BaNb2O6 (space group Pmma), -0.8% biaxial strain in the (010) plane / DFT-HSE06 / calculated lowest direct band-gap energy E$_{dir}$ 3.865 eV; vs experiment: unstrained BaNb2O6 (C2221): band gap 3.77 eV (powder, diffuse reflectance)
Li$_2$ZnSnS$_4$ (space group P$\bar{4}$2c, tetragonal) / SOGGA11-X / calculated lowest direct band-gap energy E$_{dir}$ 5.141 eV; vs experiment: Li2ZnSnS4 (Pc): band gap 2.87 eV (powder, diffuse reflectance)